ZnTa2O6 in P42/mnm | PBEsol | length of lattice vector a: 4.747 Å | c-axis length: 9.167 Å | theoretical density: 8.414 g/cm³ | mean nearest-neighbour distance: 1.993 Å
MoSeTe₅Ti₂ in Cm | r2SCAN+rVV10 | DOS within ~0.2 eV of E_F: 0.810 states/eV per atom
Co₂Ge₂Hf in I4/mmm | SevenNet-l3i5 (machine-learned potential) | mean atomic volume: 14.6 Å³ per atom
alpha-tetrafluoromethane in C2/c, at 2 GPa | HSE06+D3 (remark: doubtful: the pseudopotential, basis or grid may have caused an error) | length of lattice vector a: 8.120 Å | lattice constant b: 4.050 Å | c-axis length: 7.874 Å | theoretical density: 2.577 g/cm³ | volume change: -14.19 %; vs measured: CF4 (C2/c): a = 8.435, b = 4.32, c = 8.48 Å (diffraction, on the paper's own axes)
HfNbSe₆Sr₂ in P4/mmm | optB86b-vdW | mean atomic volume: 27.0 Å³ per atom
AlGaN₃Sc in P3m1 | GW (G0W0 from PBE) | calculated bandgap: 2.55 eV
LuPd₂Sb in Fm3̄m | r2SCAN | ΔE_f: -0.88 eV atom⁻¹
Fe7Pt in Cmmm, -1% biaxial strain in the (010) plane | PBEsol | total magnetic moment per atom: 2.06 μ_B/atom
Al₃Cu₂Y in P6/mmm | HSE06 (remark: doubtful: it includes the strain energy of another functional's geometry) | ΔE_f: -0.48 eV atom⁻¹
ordered Mg₀.₅Zn₀.₅Ag in P4/mmm | HSE06 | mean atomic volume: 17.2 Å³ per atom; vs measured: Mg0.5Zn0.5Ag (Fm-3m): volume 16.78 Å³/atom (diffraction)
N₅NbTi₄ in I4/mmm | MACE-MPA-0 (machine-learned potential) | incompressibility: 256 GPa
ordered Ta₃W₀.₅Mo₀.₅ in Cmmm | PBEsol | calculated bandgap: 0.00 eV